Q: What does HISS give for tetragonal NiWSrAs2 in I-4m2?
A: The electronic DOS in a window of about ±0.2 eV centered on the Fermi energy is 0.549 states/eV per atom.

Q: What does PET-OMat-S+D3(BJ) (machine-learned potential) give for trigonal ordered Sn0.375Ge0.3125Si0.3125 in P3m1?
A: The ΔHf is 0.11 eV/atom.

Task: estimate the DFT (LDA) result for tetragonal ZnSr3 in P4/mmm ((001) biaxial strain, ε = +1%).
Answer: V/N 34.9 Å³/atom

Q: What does DFT (r2SCAN) give for orthorhombic Ni4Ru in Immm?
A: The ΔHf is 0.12 eV/atom.

Q: What does PET-MAD-S 1.6 (machine-learned potential) give for orthorhombic PtCu5TaTi in Pmm2 ((001) biaxial strain, ε = -3.6%)?
A: The strain-induced change in total energy is 30.90 meV per atom and the mean biaxial stress (tension positive) is -10.39 GPa.

Q: What does DD-r2SCANH give for BaGa4O7 in Pmn21 (-0.5% biaxial strain in the (001) plane)?
A: The calculated Eg (direct) is 6.114 eV.

Task: estimate the DFT (r2SCAN) result for tetragonal IrNb4Ti5 in P4/mmm (constrained to the Ti5Mo4Ir lattice).
Answer: electronic DOS in a window of about ±0.2 eV centered on the Fermi energy 1.319 states/eV per atom

Task: estimate the PBEsol+D3(BJ) result for Bi2O2Se in I4/mmm (-1.5% uniaxial strain along [100]).
Answer: hole eff. mass (directional harmonic avg.) 0.454 m₀
In the lab, unstrained Bi2O2Se (I4/mmm) shows a hole mass of 0.3 m_e (single crystal, transverse, ARPES).

Q: What does M06-SX give for monoclinic AlGaBAs3 in Cm (constrained to the GaAlBP3 lattice)?
A: The calculated Eg (direct) is 1.625 eV.

Task: estimate the BEEF-vdW result for orthorhombic ordered Mg0.5Cd0.5O in Pmmn.
Answer: ΔHf -1.88 eV/atom

Q: What does DFT-PBEsol give for monoclinic FeCo in C2/m?
A: The unit-cell parameter a is 8.829 Å, the lattice parameter b is 2.436 Å, the unit-cell edge length c is 4.221 Å, the density is 9.546 g cm⁻³, the average nearest-neighbor distance is 2.388 Å and the lattice angle β of the conventional cell is 118.4 °.
As measured, FeCo (wairauite, Pm-3m) has a density of 8.23 g/cm³ (calculated from X-ray cell).

Task: estimate the PET-OMAD-S (machine-learned potential) result for rhombohedral NbSrSb2 in R-3m.
Answer: Voigt–Reuss–Hill shear modulus 26.18 GPa, polycrystalline Young's modulus (Hill) 69.23 GPa, elastic tensor component C11 94.73 GPa, elastic tensor component C12 32.49 GPa, elastic tensor component C13 62.27 GPa and elastic tensor component C33 93.19 GPa